Calculated properties

r²SCAN predicts that the body-centered cubic Au(110) surface (11.5 Å thick) has a calculated bandgap of 0.00 eV. When bulk Au (Fm-3m) is measured, the band gap is 0 eV (a metal, no gap).
HSE06@PBE gives the c-Si(111) surface (H-terminated 6.3 Å slab) a calculated bandgap of 2.07 eV. When bulk Si (crystalline, Fd-3m) is measured, the band gap is 1.1 eV.
PBEsol gives D019 AlMg<sub>3</sub> a highest Gamma-point phonon wavenumber of the calculated cell of 278.4 cm-1.
LDA gives a two-dimensional structure of BiSbSeTe<sub>2</sub> [R3m, No. 160] (2 monolayers) a calculated lowest direct band-gap energy E<sub>dir</sub> of 0.449 eV.
LDA gives a neutral As-on-P antisite in CdTiPAs [R3m] (under +1% of biaxial strain in the (0001) plane (on the ordered crystal's own axes), 32-atom cell) a calculated largest gap near E<sub>F</sub> of 0.521 eV and a calculated energy gap between occupied and unoccupied states of 0.521 eV.
LDA predicts that AlGaInP<sub>3</sub> [P3m1, No. 156] (remark: doubtful: it includes the strain energy of another functional's geometry) has an E<sub>f</sub> of -0.38 eV per atom.
WC gives the WTa(010) surface [Cmmm, No. 65] (4.6 Å thick) an electronic DOS in a window of about ±0.2 eV centered on the Fermi energy of 1.302 states/eV per atom.
HSE06@PBE gives the zinc-blende GaP(110) surface (3.9 Å thick) an electron affinity χ of 3.45 eV. In the lab, the (110) surface of GaP (F-43m) shows an electron affinity of 3.74 eV ((110) face, photoemission ionisation energy less the band gap).